Computed values

SiGe [I213] by TM (remark: doubtful: the cell isn't fully relaxed) → volume 18.9 A^3/atom
Cr4SeS7 [Cm] by rVV10 → volume 17.2 A^3/atom
orthorhombic Mn2Co3Al [Cmmm, orthorhombic], biaxially strained by +0.75% in the (100) plane by HSE → volume 13.5 A^3/atom
orthorhombic HfScPdAu3 [Imm2, orthorhombic] by r²SCAN → volume 17.9 A^3/atom
hexagonal MgPd2Ga [P63/mmc, hexagonal] by r²SCAN → volume 16.5 A^3/atom
Zr4AuZn3 [P4/mmm] by PET-OMat-S (machine-learned potential) → volume 19.0 A^3/atom
Zr2RuVN4 [P3m1] by GGA-PBEsol → volume 10.5 A^3/atom
monoclinic Ta4NiIr7 [C2/m, monoclinic] by MACE-MPA-0 (machine-learned potential) → volume 15.2 A^3/atom
PbCdSn2Te4 [P2/m], -0.8% uniaxial strain along [001] by HSE → volume 31.6 A^3/atom
TaIrCoAl [P4mm] by MS-B86bl → volume 13.6 A^3/atom
orthorhombic RuIrGe2 [Pmc21, orthorhombic] by GGA-PBEsol → volume 14.7 A^3/atom
H2SO4 [C2/c], at 6 GPa by PET-OMAD-S+D3(BJ) (machine-learned potential) → volume 8.5 A^3/atom [measured: H2SO4 (C2/c) at ambient pressure: volume = 11.15 Å³/atom (diffraction)]
cubic Y2CuGa [Fm-3m, cubic] by HSE → volume 22.3 A^3/atom
rhombohedral Sc2ZnSiO6 [R3, rhombohedral] by GGA-PBEsol → volume 10.8 A^3/atom
rhombohedral Al6BSb7 [R3m, rhombohedral] by PET-OMat-S (machine-learned potential) → volume 28.6 A^3/atom
tetragonal NbSiAs [P4/nmm, tetragonal] by PET-MAD-S 1.6 (machine-learned potential) → volume 16.2 A^3/atom [measured: volume = 16.04 Å³/atom (diffraction)]
orthorhombic PbHgSTe [Pmm2, orthorhombic] by r2SCAN+SOC → volume 35.3 A^3/atom
Sc3S2 [R-3m] by r²SCAN → volume 19.6 A^3/atom
Ti4CN2 [I-4m2] by rev-vdW-DF2 → volume 11.0 A^3/atom
hexagonal CaPt3Cu2 [P6/mmm, hexagonal] by TM → volume 16.7 A^3/atom
tetragonal BeHg2Zn2Se5 [I-4m2, tetragonal], -1.2% axial strain in the [100] direction by GGA-PBEsol → volume 23.4 A^3/atom
hexagonal KCaYF6 [P-6, hexagonal] by PET-MAD-S 1.6 (machine-learned potential) → volume 13.2 A^3/atom
monoclinic CsBr2 [C2/m, monoclinic] by DFT-LDA → volume 39.7 A^3/atom
Sc5Nb2O12 [C2/m], -1.5% biaxial strain in the (100) plane by GGA-PBEsol → volume 11.2 A^3/atom
monoclinic Au2Ag8InSb [C2/m, monoclinic], at p = 2.5 GPa by HSE12 → volume 18.1 A^3/atom
tetragonal ZrSnO4 [I-4m2, tetragonal], biaxially strained by +1.6% in the (001) plane by TM → volume 14.4 A^3/atom
cubic Cu3AsS4 [P-43m, cubic], biaxially strained by +3% in the (111) plane by mBEEF → volume 19.2 A^3/atom [measured: unstrained Cu3AsS4 (Pmn21): volume = 18.27 Å³/atom (diffraction)]
CaCu2P2 [I4/mmm] by GGA-PBEsol → volume 15.1 A^3/atom
tetragonal silver zinc iodide [I-4, tetragonal] by r2SCAN+SOC → volume 35.9 A^3/atom
tetragonal TaVGe [P4/nmm, tetragonal] by GGA-PBEsol → volume 14.9 A^3/atom
cubic SrCaAuP [F-43m, cubic] by BEEF-vdW → volume 25.6 A^3/atom
trigonal Zr2PtS2Se4 [P3m1, trigonal] by r2SCAN+rVV10 → volume 23.2 A^3/atom